Simulation summary

[DFT-PBEsol] MoPt2 (space group Immm), +1.6% biaxial strain in the (100) plane: average volume per atom = 15 Å³ per atom [experimental value: unstrained MoPt2 (Immm): volume 15.06 Å³/atom (diffraction)]
[DFT-r2SCAN] Ti3C2N (space group P-3m1) (remark: without LO-TO splitting): ω_max(Γ) = 703 cm-1
[DFT-r2SCAN] WO2 (space group Fm-3m): density of states N(E) averaged over approximately EF ± 0.2 eV = 1.535 states/eV per atom, ⟨vF⟩ = 1.925 10⁵ m/s
[revTPSS] Rb2HOBr (space group P2_1/m), under uniaxial strain of +1% in the [001] direction: theoretical minimum direct energy gap = 3.875 eV